[MACE-MPA-0 (machine-learned potential)] CaIrSn(10-10) surface [P-62m], film thickness 12.4 Å: surface energy = 0.96 J/m2
[DFT-PBEsol] rhombohedral Sb [R-3m], Au substituting for Sb, 1 in 32: density of states within about 0.4 eV of the Fermi level = 0.358 states/eV per atom
[AM05] Y12Ni6Sn [Im-3], neutral Sn-on-Ni antisite, 38-atom cell: density of states within about 0.4 eV of the Fermi level = 0.848 states/eV per atom
[DFT-PBEsol] beta-B3Si, S at the B position (site 2 of 4), 1 out of 48: calculated widest gap near the Fermi level = 0.663 eV, calculated gap between filled and empty levels = 0.000 eV; vs lab value: undoped B3Si (Imma): band gap 2.0 eV (diffuse reflectance)
[DFT-HSE06] Ti2TaMn [P4/mmm], Zr substituting for Ti, 1 in 16: density of states within about 0.4 eV of the Fermi level = 0.589 states/eV per atom
[DFT-r2SCAN] PbSn5Te6 [C2/m], Sb substituting for Te (site 1 of 2), 1 in 18 (remark: doubtful: the cells may differ in a second way, such as a distortion that only some of them made, so their differences needn't come from the stated change): lattice constant a = 7.945 Å, lattice constant b = 13.51 Å, lattice constant c = 7.854 Å, change in volume per atom = 0.215 %
[DFT-HSE06] Al6P2As3Sb [Pmm2], neutral Al monovacancy (site 2 of 6), 24-atom supercell (remark: doubtful): net spin moment of the cell = 0.250 μB, largest spin moment on one atom = 0.176 μB
[DFT-HSE06] Nb9AlB17 [C2/m], far pair (remark: doubtful: it includes the strain energy of another functional's geometry): interaction energy of the pair (negative for attraction) = -0.414 eV
[DFT-PBEsol] Ru4FeIr4 [I4/mmm]: transverse speed of sound in a polycrystal = 3.596 km/s, elastic Debye temperature = 499.4 K
[HSE12s] Pt2Cu, (0001)-oriented film, roughly 13 Å in thickness, outermost Pt sites occupied by Ni (remark: doubtful): work function = 4.13 eV
[DFT-HSE06] Mg3YLu3Co2 [Pm]: formation energy = -0.03 eV/atom
[DFT-PBEsol] Mg2Sc2Pt3 [R-3m]: bulk modulus = 109 GPa
[DFT-HSE06] La2RhAl4Ge2 [I4/mmm], (100) surface, 8.5 Å film: density of states within about 0.2 eV of the Fermi level = 0.381 states/eV per atom
[DFT-r2SCAN] Cd2TiO4 [P4322]: onset of strong absorption (10 per μm) = 3.269 eV, reflectance at 589 nm = 16.91 %, refractive index at 589 nm = 2.397, extinction coefficient at 589 nm = 0.000, refractive index at 193 nm = 2.001, extinction coefficient at 193 nm = 0.939
[rVV10] HfSn3S2Se6 [Pm], As substituting for S (next to 1 Hf and 2 Sn), 1 in 4 (remark: doubtful: it relaxed to a cell whose proportions differ from the given one's by over 8%): substitution energy = 1.70 eV
[DFT-r2SCAN] Pd2AuAgSn4 [P2/m], neutral Au-on-Ag antisite, 32-atom cell: density of states within about 0.4 eV of the Fermi level = 0.348 states/eV per atom